Calculated properties

[HSE06] dicalcium stannate (Ca2SnO4) (Pbam, no. 55), As at the Sn position, 1 in 4: calculated widest gap near the Fermi level = 3.144 eV, calculated gap between filled and empty levels = 0.000 eV [experiment: undoped Ca2SnO4 (Pbam): band gap 5.05 eV]
[HSE06+D3(BJ)] CaI2 (R-3m): calculated widest gap near the Fermi level = 4.585 eV, calculated gap between filled and empty levels = 4.585 eV [experiment: CaI2 (P-3m1): band gap 6.0 eV]
[HSE06] Ga6 In1 Sb7 (P1, no. 1), neutral Ga-site vacancy (site 3 of 6), 28-atom cell: calculated widest gap near the Fermi level = 0.439 eV, calculated gap between filled and empty levels = 0.000 eV
[PBE0-1/3] triclinic cupric tungstate (P-1, no. 2), Ta at the W position, 1 in 4 (remark: not the ground state; doubtful): calculated widest gap near the Fermi level = 2.809 eV [experiment: CuWO4 (P-1): optical gap 2.3 eV (from a fit that assumes an indirect gap, at room temperature, by optical absorption, on a single crystal)]
[HSE06] Al5 As4 Ga1 Sb2 (P2, no. 3), neutral Ga self-interstitial, 24-atom cell: calculated widest gap near the Fermi level = 0.616 eV, calculated gap between filled and empty levels = 0.000 eV
[DD-r2SCANH] AgAlSe2 (P42/m), Si substituting for Al, 1 in 8: calculated widest gap near the Fermi level = 2.199 eV, calculated gap between filled and empty levels = 1.515 eV, net spin moment of the cell = 1 μB, largest spin moment on one atom = 0.200 μB [experiment: undoped AgAlSe2 (chalcopyrite, I-42d): band gap 2.55 eV]
[r2SCAN] CdGeN2 (I-42d), Zn substituting for Cd, 1 in 10: calculated widest gap near the Fermi level = 1.286 eV, calculated gap between filled and empty levels = 1.286 eV
[B1WC] La2BiO5 (C2), neutral O interstitial, 32-atom cell: calculated widest gap near the Fermi level = 2.367 eV, calculated gap between filled and empty levels = 2.367 eV
[HSE06] Se3 V2, neutral Se-site vacancy (site 1 of 3) in a sheet, 30-atom cell: calculated widest gap near the Fermi level = 0.278 eV, calculated gap between filled and empty levels = 0.278 eV
[r2SCAN] Cd1 S3 Te1 Zn3 (Cm, no. 8): calculated widest gap near the Fermi level = 0.728 eV, calculated gap between filled and empty levels = 0.728 eV
[HSE06] Cd6 S1 Te5 (P3m1, no. 156), P at the Te position (site 1 of 5), 1 in 15 (remark: doubtful): calculated widest gap near the Fermi level = 1.080 eV
[TASK] Al3 B4 O12 Yb1 (R32, no. 155), neutral Al-site vacancy, 40-atom cell (remark: 4f levels left out; 4f moments left out): calculated widest gap near the Fermi level = 6.994 eV, calculated gap between filled and empty levels = 0.000 eV
[LDA] Ag2 Ge1 S3 (Cmc21, no. 36): calculated widest gap near the Fermi level = 0.415 eV, calculated gap between filled and empty levels = 0.415 eV [experiment: band gap 2.04 eV (powder, UV-vis diffuse reflectance)]
[r2SCAN+rVV10] Na1 O8 Rb3 W2 (P-3m1, no. 164), Se at the O position (2-fold site), 1 in 24: calculated widest gap near the Fermi level = 4.113 eV, calculated gap between filled and empty levels = 4.113 eV
[HSE06+D3(BJ)] O3 V1 (C2/m, no. 12) (remark: doubtful: a hybrid seldom loses a moment, so this one has probably kept a false state from its start): calculated widest gap near the Fermi level = 1.805 eV, calculated gap between filled and empty levels = 1.539 eV, largest spin moment on one atom = 0.002 μB
[HSE06] S5 Te1 Zn6 (R3, no. 146), neutral Zn-site vacancy (site 1 of 4), 24-atom cell (remark: doubtful: the moment doesn't fit the electron count, so bands are partly filled on this k-mesh): calculated widest gap near the Fermi level = 2.087 eV, calculated gap between filled and empty levels = 0.000 eV, net spin moment of the cell = 1 μB, largest spin moment on one atom = 0.390 μB